Calculated properties

r²SCAN run on hexagonal TaCuAl (P-62m) finished: V/N = 14.7 Å3/atom
PET-OMAD-S (machine-learned potential) run on antiperovskite Sc3AlC finished: V/N = 17.8 Å3/atom
MACE-MPA-0 (machine-learned potential) run on monoclinic Pb3Sn2HgTe6 (C2/m) finished: V/N = 33.4 Å3/atom
HSE run on tetragonal Rh4NiAu (P4/mmm) finished: V/N = 13.7 Å3/atom
HSE run on CaMgRh2Ge2 (P-3m1) finished: V/N = 18.2 Å3/atom
r²SCAN run on rhombohedral La4Ti3O12 (R-3), (0001) in-plane biaxial strain of +2.25% finished: V/N = 12.7 Å3/atom [measured: unstrained La4Ti3O12 (R-3): volume 12.33 Å³/atom (diffraction)]
HSE06+D3(BJ) run on monoclinic ZrSnSe2Te2 (C2/m) finished: V/N = 26.1 Å3/atom
DFT-LDA run on orthorhombic ordered In0.5Al0.5Se (Pnma) finished: V/N = 25.1 Å3/atom
r²SCAN run on tetragonal ordered Sn0.5Ge0.5P (I-42d) finished: V/N = 22.8 Å3/atom
HSE run on B2 RuSi, -1.2% axial strain in the [111] direction finished: V/N = 12.2 Å3/atom
GGA-PBEsol run on orthorhombic CaLiAuAl (Cmc21) finished: V/N = 20.7 Å3/atom
r²SCAN run on tetragonal IrCuMg4 (P4/mmm) finished: V/N = 20.1 Å3/atom
rigid-ion Morse (force field) run on MgZn4O5 (C2/m) finished: V/N = 9.1 Å3/atom
revTPSS run on tetragonal SrMgGa3 (I-4m2) finished: V/N = 21.6 Å3/atom
HSE run on Sr2Cd4AlInSi2 (C2) finished: V/N = 24.1 Å3/atom
PET-OMat-S (machine-learned potential) run on Ti7Mo (P4/mmm) finished: V/N = 16.9 Å3/atom